Compound; Symmetry; System; Method; Calculated electronic band gap [eV]; lab value
B2 Ba2 Ca1 O6; C2/m; (100) slab, 4.2 Å film; HSE06@PBE; 3.7; -
Ca1 Sb2 Zn2; P-3m1; (11-20) slab, 4.4 Å film; PBEsol; 1.3; bulk Ca1 Sb2 Zn2 (P-3m1): band gap 0.26 eV (polycrystal, thermal gap from the Seebeck maximum)
w-BN; P63mc; -; GLLB-SC; 7.7; BN (phase not stated): band gap 6.4 eV (300 K, indirect)
As1 Bi1 Ga1 In1; R3m; (11-20) slab, 8.8 Å film; PBE; 0.7; -
beta-MoGe2; I4/mmm; (001) surface, 16.4 Å film; PBE+rVV10L; 0.0; bulk MoGe2 (phase not stated): band gap 0 eV (metallic, no gap)
Mo1 O6 W1; Pmn2_1; free-standing 2D crystal, 2 layers; HSE06@PBE; 2.9; -
O6 Si2 Sn1; C2; -; PBE; 3.3; -
Sc4InN5; C2/m; -; HSE06+D3(BJ); 1.8; -
Al2 C1 N1 Ti2; Imm2; (010) slab, 8.3 Å film; PBEsol; 0.0; -
C3 Nb2 Ta1; Immm; (010) slab, 9.0 Å film; PBE; 0.0; -
Ni1 Pt1 W1; Imm2; -; PBE; 0.0; -
Al1 As6 Ga1 In4; C222; -; HSE06; 0.6; -
cubic K2SiF6; Fm-3m; -; HSE06@PBE; 9.4; optical gap 9.6 eV (powder, 7.3 K, exciton peak in synchrotron VUV luminescence excitation spectrum)
Ta2Nb4O15; Cm; -; HSE06@PBE; 4.7; -
C; R-3; (10-11) slab, 10.3 Å film, hydrogen-capped; r2SCAN+D3(BJ)-ATM; 3.4; bulk C (phase not stated): band gap 5.51 eV (0 K, indirect)
Al1 Mg1 Pt2; -; (001) thin film, about 10 Å thick (on the ordered crystal's own axes), with Cd for the outermost Mg; r2SCAN; 0.0; -
Al2PAs; R3m; (11-20) surface, 7.9 Å film; PBE0@PBE; 2.5; -
MgZnO2; P3m1; -; PBE0@PBE; 4.2; Mg0.5Zn0.5O (alloy): band gap 4.5 eV (film, metastable solid solution)
Bi2 S1 Te2; R3m; free-standing 2D crystal, 2 layers; PBE+D3; 0.5; bulk Bi2 S1 Te2 (R-3m): band gap 0.22 eV (polycrystal, from the Seebeck coefficient against temperature)
NiPdSi; F-43m; (110) surface, 3.9 Å film; PBEsol; 0.0; -
Ga1 In1 Se2; P3m1; free-standing 2D crystal, 2 layers; HSE06@PBE; 1.7; -
Ga1 N3 Sc2; Immm; -; PBE; 0.9; -
Cu2 In1 Sb1; P-6m2; (11-20) slab, 8.4 Å film; AM05; 0.0; -
Bi1 Ge1 Sb1 Te4; R3m; free-standing 2D crystal, 2 layers; LDA; 0.0; bulk Bi1 Ge1 Sb1 Te4 (trigonal, R-3m): band gap 0.2 eV